{"compound": "rhombohedral Al₂BaH₈", "space_group": "R-3m, #166", "method": "DFT (r2SCAN)", "donor level depth EC − ED (hydrogenic model) [meV]": 123.06, "donor Bohr radius [Å]": 6.6, "ε_static (point-charge screening)": 9.1}
{"compound": "monoclinic SrSiN₂", "space_group": "P2₁/c, #14", "method": "DFT (r2SCAN)", "atomic volume [Å³ per atom]": 13.8, "expt.": "volume 13.71 Å³/atom (150 K, diffraction)"}
{"compound": "orthorhombic FeReP", "space_group": "Pnma, #62", "method": "DFT (r2SCAN)", "E_f [eV atom⁻¹]": -0.27}
{"compound": "crystal of CuGaS₂ grown at anion share 1, copper share 1 and a temperature of 400 °C, with zinc doping of 10^18 per cm³", "method": "VASP (PBEsol)", "remark": "in holes, at the solubility limit", "log10 of the doping limit per cubic centimeter": 20.47}
{"compound": "cubic AlP", "method": "hybrid DFT (HSE06)", "computed Eg^dir [eV]": 4.16, "expt.": "smallest direct gap 3.62 eV (experimental value from Madelung's handbook)"}
{"compound": "layer of Ga₂In₂AsSb₃ on −0.5%-strained InAs, starting with the cation plane", "method": "DFT (PBEsol)", "absolute strain in the barrier layer [%]": 2.39}
{"compound": "Zr in a dilute Al–Zr alloy at 550 °C", "method": "DFT (PBEsol)", "barrier height of the exchange jump [eV]": 1.04, "attempt frequency ν0 [THz]": 5.48}
{"compound": "Os(0001), 90 °C, 10000 Pa", "method": "VASP (RPBE)", "energy of the most favorable exchange with the second layer [eV]": 0.00, "O + H reaction barrier [eV]": 1.48, "barrier height for OH + H [eV]": 0.95, "log₁₀ of the cleaning time t_clean in s": 6.52}
{"compound": "cubic TaKO₃", "space_group": "Pm-3m, #221", "method": "r2SCAN with spin-orbit coupling", "spin-orbit split-off energy ΔSO (r2SCAN) [eV]": 0.018, "r2SCAN spin splitting at the valence band maximum [meV]": 0.000, "αR (VBM, r2SCAN) [eV Å]": 0.00, "r2SCAN split-off energy at the conduction band minimum [eV]": 0.435, "CB-edge spin splitting Δc from r2SCAN [meV]": 0.000}
{"compound": "(110)-oriented tetragonal RhYSi₃ surface", "space_group": "I4mm, #107", "method": "DFT (r2SCAN)", "surface energy per unit area [J/m2]": 1.35}
{"compound": "hydrogen at 100 °C in palladium with 1000 vacancies per million lattice sites", "method": "PBE with harmonic solubility and trapping", "log10 of the effective Sieverts' constant in mol m⁻³ Pa^−0.5": 2.36}
{"compound": "trigonal CdSrBaF₆", "space_group": "P3m1, #156", "method": "DFT (r2SCAN)", "E_f [eV atom⁻¹]": -3.59}
{"compound": "Cr³⁺-doped K₂NaAlF₆ at 3 GPa", "method": "VASP and PySCF (embedded CASSCF)", "²E excitation energy [eV]": 2.442, "⁴T_2 absorption–emission Stokes shift [eV]": 0.280, "emission photon energy [eV]": 1.707}
{"compound": "monoclinic Nb₄TaTe₃S", "space_group": "Cm, #8", "method": "r2SCAN+rVV10", "E_f [eV atom⁻¹]": -0.53}
{"compound": "cubic In₂CaS₄", "space_group": "Fd-3m, #227", "method": "DFT (r2SCAN)", "magnetization M [μB per atom]": 0.00}
{"compound": "²H at 160 °C in copper with 220 parts per million of rhodium impurity", "method": "PBE with harmonic transition-state theory and trapping", "log₁₀[D_app/(m² s⁻¹)]": -10.53, "log₁₀ of the gas permeability in mol/(m·s·Pa^(1/2))": -16.36}
{"compound": "hydrogen dissolved in Cu alloyed with 100 ppm Mo at 240 °C", "method": "VASP (PBEsol)", "migration barrier [eV]": 0.410, "binding energy at the trapping site [eV]": 0.191, "log10 of the effective Sieverts' constant in mol m⁻³ Pa^−0.5": -3.12, "log₁₀ of the gas permeability in mol/(m·s·Pa^(1/2))": -13.45}
{"compound": "hexagonal GaIrHf", "space_group": "P-62m, #189", "method": "DFT (r2SCAN)", "atomic volume [Å³ per atom]": 16.6}
{"compound": "hexagonal Ga₄Zr₅", "space_group": "P6₃/mcm, #193", "system": "compare: mixture", "method": "BEEF-vdW", "DFT formation energy E_form (BEEF-vdW) [eV atom⁻¹]": -0.536, "standard deviation σ_BEEF of the formation energy E_f [eV atom⁻¹]": 0.085, "spread in the energy relative to the mixture of competing phases [meV atom⁻¹]": 23, "fraction of ensemble samples in which its formation from the competing phases is energetically favourable [%]": 19}
{"compound": "Si(NH)(O)–O–Si dimer terminated by HO (left) and SH (right) under +0.5% strain", "method": "r2SCAN ΔSCF with a full core hole", "ΔEB(O 1s) [eV]": 0.46, "ΔEB(Si 2p) of the right atom [eV]": 1.67}
{"compound": "trigonal Lu₃NaC", "space_group": "P-3m1, #164", "method": "r2SCAN+rVV10", "computed band gap Eg [eV]": 0.00}
{"compound": "cubic InNi₆Sb", "space_group": "Fm-3m, #225", "method": "DFT (r2SCAN)", "remark": "the magnetic order is undecided", "energy by which FM order is favored over the best competing order [meV per magnetic atom]": 0.0}
{"compound": "Ga-doped Ge (10^20.15 cm⁻³) grown at 900 °C", "method": "VASP (PBEsol)", "remark": "an upper limit", "decimal logarithm of the compensation charge density in cm⁻³": 12}
{"compound": "tetragonal Pd₂BaGe₂", "space_group": "I4/mmm, #139", "method": "r2SCAN+rVV10", "magnetization M [μB per atom]": 0.00}